We ran MS-PBEl on Mn3Al4 [I4/mmm] and found that its mean density of states in a window of roughly ±0.4 eV centred on EF is 0.575 states/eV per atom, its near-EF spin polarization is -33.82 % and its largest local spin magnetic moment μ_spin is 1.040 Bohr magnetons. We ran r²SCAN on a Co1 Cr5(100) slab [Cmmm, #65] (7.9 Å thick layer) (remark: doubtful) and found that its mean density of states in a window of roughly ±0.2 eV centred on EF is 0.717 states/eV per atom, its near-EF spin polarization is 16.10 % and its largest local spin magnetic moment μ_spin is 2.721 Bohr magnetons. We ran PBEsol on a film with its surfaces parallel to the (100) planes of Ge1 Ni3 (film thickness ~9 Å) and found that its mean density of states in a window of roughly ±0.2 eV centred on EF is 0.956 states/eV per atom. When Ca1 S4 Sr3 [Cmmm, #65] is calculated with HSE06, the bulk modulus is 53 GPa. We ran PET-OMat-S (machine-learned potential) on Al2 Cu1 Ni1 [Fm-3m, #225] and found that its longitudinal sound velocity vl (polycrystalline) is 6.075 km/s, its transverse wave speed cT in a polycrystalline solid is 3.106 km/s and its Debye characteristic temperature from elastic data is 446.2 K. When a N1 O1 Sc2(001) slab [C2/c, #15] (4.4 Å thick layer) is calculated with HISS, the calculated electronic band gap is 0.00 eV. When an Au3 In1 Sc2(10-10) slab [P-3m1, #164] (4.1 Å thick layer) is calculated with HSE06, the mean density of states in a window of roughly ±0.2 eV centred on EF is 0.463 states/eV per atom. When Al substituting for Zn (Al_Zn) (next to 1 Ni, 7 Rh and 6 Zn) in Ni1 Rh2 Zn3 [P-3m1, #164] (sublattice concentration 1/18) is calculated with PBEsol, the ΔE_sub is -1.63 eV. We ran r²SCAN on a CuAl2-type Ta₂Ni(100) slab (9.2 Å thick layer) and found that its surface energy is 3.02 J/m². When an Ag1 Cs2 Nb1 S4(010) slab [Fddd, #70] (14.1 Å thick layer) is calculated with HSE06, the calculated electronic band gap is 2.76 eV. We ran PET-MAD-S 1.6 (machine-learned potential) on Ru4 Ta1 Ti3 [P4/mmm, #123] and found that its arithmetic mean of the Voigt and Reuss shear moduli is 91.96 GPa, its Hill-averaged Young's modulus is 231.4 GPa, its c11 is 312.8 GPa, its c12 is 73.40 GPa, its c13 is 89.10 GPa and its c33 is 306.7 GPa. We ran PBEsol on neutral antisite Na on the Hg sublattice (Na_Hg) in Hg1 Na1 Se1 [C2/m, #12] (simulation box of 24 atoms) and found that its calculated widest gap in the density of states around EF is 0.407 eV and its calculated E_gap (HOMO-LUMO) is 0.125 eV. We ran vdW-DF2 on Mg substituting for In (site 2 of 3) in In3PAs2 [P21] (1 in 12) (remark: doubtful: it includes the strain energy of another functional's geometry) and found that its ΔE_sub is -0.68 eV. We ran vdW-DF-cx on an Ag2 Sn1(100) slab [I4/mmm, #139] (9.1 Å thick layer) and found that its vacuum work function is 4.23 eV. We ran PET-OMAD-S (machine-learned potential) on In4Pb3GeTe4 [Pm] (remark: doubtful: it includes the strain energy of another functional's geometry) and found that its formation energy from the elements is -0.08 eV per atom. When an Al1 Cu1 Er1(10-10) slab [P-62m, #189] (6.0 Å thick layer) is calculated with PBEsol, the vacuum work function is 2.83 eV. We ran MS-B86bl on L10 CoPt [P4/mmm, #123] and found that its mean density of states in a window of roughly ±0.4 eV centred on EF is 0.864 states/eV per atom, its near-EF spin polarization is -52.91 % and its largest local spin magnetic moment μ_spin is 2.051 Bohr magnetons. In experiments on it, the ordered moment is 1.7 μB (for Co, on a powder). When Ti substituting for In (Ti_In) (11-fold site) in In3 Pd2 [P-3m1, #164] (16.7% Ti substitution) is calculated with MN15-L, the mean density of states in a window of roughly ±0.4 eV centred on EF is 0.421 states/eV per atom. We ran PBEsol on an Ag1 Al1 S2(010) slab [Pna2₁, #33] (11.8 Å thick layer) and found that its VBM depth below vacuum is 6.13 eV. We ran rev-vdW-DF2 on an ultrathin sheet of P1 S3 Sn1 [R-3, #148] (3-layer) and found that its hole effective mass mh* harmonically averaged over directions is 0.564 m_e. We ran HSE06 on a Sc2 Te3(11-20) slab [R-3, #148] (10.6 Å thick layer) and found that its surface energy is 0.53 J/m². When Ni substituting for Pt (Ni_Pt) in Ga1 In8 Pt3 [Pm-3m, #221] (sublattice concentration 1/6) is calculated with r²SCAN, the lattice parameter a is 6.417 Å, the mean distance between the dopant and its 8 nearest neighbours is 2.689 Å and the ΔV_atom/V_atom is -1.263 %. We ran r²SCAN on neutral antisite Cu on the Ir sublattice (Cu_Ir) in Ag1 Cu6 Ir1 [P4/mmm, #123] (simulation box of 32 atoms) and found that its average outward movement of the atoms coordinating the defect site is -0.026 Å and its largest atomic shift in the host crystal is 0.032 Å. We ran r²SCAN+rVV10+SOC on neutral antisite Al on the Ga sublattice (Al_Ga) (next to 4 As) in Al3 As3 Ga2 Sb2 [Imm2, #44] (30-atom cell, μi = μi(pure element)) (remark: doubtful: it includes the strain energy of another functional's geometry) and found that its E_f is -0.34 eV. When Cd substituting for Bi (5-fold site) in HP-Bi2O3 [P31c] (12.5% Cd) is calculated with HSE06, the calculated widest gap in the density of states around EF is 2.110 eV and the calculated E_gap (HOMO-LUMO) is 0.000 eV. Experiment gives undoped Bi2O3 (α) a band gap of 2.85 eV (indirect). When Cr3B2 [P4/mbm] is calculated with WC, the mean density of states in a window of roughly ±0.4 eV centred on EF is 0.797 states/eV per atom. We ran HSE06 on a film with its surfaces parallel to the (110) planes of Al2 Fe1 Mn1 (~8 Å thick, outermost Al replaced by In) and found that its mean density of states in a window of roughly ±0.2 eV centred on EF is 0.334 states/eV per atom, its near-EF spin polarization is -8.80 % and its largest local spin magnetic moment μ_spin is 3.739 Bohr magnetons. We ran r²SCAN on F2 O6 P2 Ti1 [P-3m1, #164] (remark: doubtful) and found that its electron effective mass is 1.46 m_e. We ran PBEsol on Li substituting for Nb (Li_Nb) in Cr3Si-type Nb₃Pt (sublattice concentration 1/24) and found that its ΔE_sub is 0.78 eV. When Al3 Hf2 Ir1 [R-3m, #166] is calculated with optB88-vdW, the mean density of states in a window of roughly ±0.4 eV centred on EF is 0.656 states/eV per atom. We ran PBEsol on a neutral O vacancy (site 2 of 2) in LuGe2TaO8 [I-4] (24-atom cell) and found that its calculated widest gap in the density of states around EF is 2.317 eV and its calculated E_gap (HOMO-LUMO) is 2.317 eV. When a Ge2 Mg1 Pd1 Sr1(100) slab [I-4m2, #119] (4.3 Å thick layer) is calculated with PBEsol, the surface energy is 0.94 J/m².